DFT results

We ran DFT-LDA on ReWO6 (space group P4/mmm, #123) (under an applied pressure of 3 GPa) and found that its volume per atom is 13.1 A^3/atom.
We ran GGA-PBEsol on Sn2Pb3S5 (space group C2/m, #12) and found that its volume per atom is 24.9 A^3/atom.
We ran SevenNet-l3i5 (machine-learned potential) on phenacite-type germanium nitride and found that its volume per atom is 12.7 A^3/atom.
We ran GGA-PBE on Ge5SnN8 (space group I-4, #82) and found that its volume per atom is 12.3 A^3/atom.
We ran GGA-PBE on cubic calcium zirconate (space group Pm-3m, #221) (Cmmm starting structure) and found that its volume per atom is 14.2 A^3/atom. Measurements on it find a volume of 12.99 Å³/atom (diffraction).
When cubic double perovskite MoMnSr2O6 (space group Fm-3m, #225) is calculated with r²SCAN, the volume per atom is 12.5 A^3/atom. Experimentally, MoMnSr2O6 (P21/c) has a volume of 12.81 Å³/atom (diffraction).
We ran SevenNet-0+D3(BJ) (machine-learned potential) on Zn2MgO3 (space group P2/m, #10) and found that its volume per atom is 9.8 A^3/atom.
We ran PET-OMAD-S (machine-learned potential) on TaMoN2 (space group Imm2) (+2.4% uniaxial strain along [010]) and found that its volume per atom is 10.3 A^3/atom.